- Cd$_3$InZn (Cm, #8), using the ZnInGa$_3$ cell parameters: HSE06 calculated band-gap energy 0.00 eV
- Al$_3$Cu$_2$Mn (Cmmm, #65): r2SCAN ΔE$_f$ -0.24 eV atom⁻¹
- AgCa$_2$GaSe$_4$ (I$\bar{4}$2m, #121): PBEsol second-order elastic constant C$_{44}$ -2.71 GPa
- Cu$_2$S$_3$Si (Imm2, #44), under biaxial strain of -2.25% in the (010) plane, other dimensions fixed: LDA calculated E$_g$^dir 0.314 eV; vs experiment: unstrained Cu2S3Si (Cc): band gap = 2.56 eV (powder)
- Al7P2Sb5 (R3m): PBEsol (remark: doubtful: the gap is so narrow that the bands may be inverted) conduction-band effective mass 0.14 m_e
- vacancy-ordered double perovskite Br$_6$Rb$_2$Se: PBEsol (remark: without LO-TO splitting) ω$_{max}$(Γ) 224 cm-1
- Br$_3$ClGeK$_2$ (Immm, #71): HSE06 atomic volume 34.1 Å^3/atom
- F$_3$RbTa (Pm$\bar{3}$m, #221), -2.25% isotropic strain within the (001) plane: PET-OMAD-S (machine-learned potential) (remark: without LO-TO splitting) ω$_{max}$(Γ) 524 cm-1
- MoO$_6$RbS (P312, #149): r2SCAN (remark: doubtful: differences from other cells or methods may come from unequal k-meshes, smearings or other settings) max. atomic spin moment m$_s$ 0.576 μ_B
- Br$_4$Cu$_2$Zn (P$\bar{4}$2m, #111): PBEsol+D3(BJ)-ATM ΔE$_f$ -0.67 eV atom⁻¹
- KLaSe$_2$ (P6$_3$/mmc, #194): PBEsol calculated E$_g$^dir 2.465 eV
- AgCr2BiF8 (I422): HSE06 calculated band-gap energy 3.86 eV
- TiVIr2O8 (Immm): SCAN (remark: doubtful: it includes the strain energy of another functional's geometry) ΔE$_f$ -1.95 eV atom⁻¹
- Ni7Cu (Fm-3m), on the lattice of Pd7Cu: r2SCAN net spin moment 0.68 Bohr magnetons per atom
- ZnSiAs2 (R3m), +1% biaxial strain in the (11-20) plane: SG4 calculated band-gap energy 0.00 eV; vs experiment: unstrained ZnSiAs2 (chalcopyrite, I-42d): band gap = 1.7 eV (300 K, direct)
- B$_6$ScTi$_2$ (P6/mmm, #191), using the ScV$_2$B$_6$ cell parameters: r2SCAN-L average DOS within approximately ±0.2 eV of the Fermi level 0.181 states/eV per atom
- Co$_2$MnSc$_2$Sn (P$\bar{3}$m1, #164): LDA (remark: doubtful: it includes the strain energy of another functional's geometry) ΔE$_f$ -0.19 eV atom⁻¹
- Ca$_3$Ge$_2$Mg$_3$O$_2$ (Fmm2, #42): MACE-MPA-0 (machine-learned potential) bulk modulus B 59 GPa
- CsNaNb$_2$O$_6$ (Pm, #6): r2SCAN atomic volume 15.4 Å^3/atom
- ZrNiAuAl (P-6m2): SevenNet-0 (machine-learned potential) second-order elastic constant C$_{44}$ 32.22 GPa, VRH Poisson's ratio 0.399, longitudinal sound velocity v$_l$ (polycrystalline) 4.523 km/s, speed of sound (shear waves, polycrystal) 1.854 km/s, elastic Debye temperature θ$_D$ 243.5 K
- AlC$_2$Hf$_4$Ti (P$\bar{6}$m2, #187): PBEsol second-order elastic constant C$_{33}$ 262.3 GPa, second-order elastic constant C$_{44}$ 91.42 GPa, VRH Poisson's ratio 0.220, longitudinal sound velocity v$_l$ (polycrystalline) 5.106 km/s, speed of sound (shear waves, polycrystal) 3.060 km/s, elastic Debye temperature θ$_D$ 397.5 K
- KRbSe$_4$SrZn$_2$ (Cm, #8): AM05 direction-averaged hole mass m$_h$ (harmonic mean) 0.769 m_e
- AuCuPd$_8$ (Cmmm, #65): r2SCAN average nearest-neighbor distance around Au (CN = 12) 2.751 Å
- Se$_2$Te (C2, #5): r2SCAN+D3(BJ) (remark: doubtful: two programs disagree under rev-vdW-DF2) length of lattice vector a 7.637 Å, b-axis length 4.254 Å, c-axis lattice parameter 5.331 Å, average distance from each atom to its closest neighbor 2.484 Å, distance from selenium to the closest atom in its first coordination shell 2.423 Å, longest Se–neighbour distance in the first coordination sphere 2.605 Å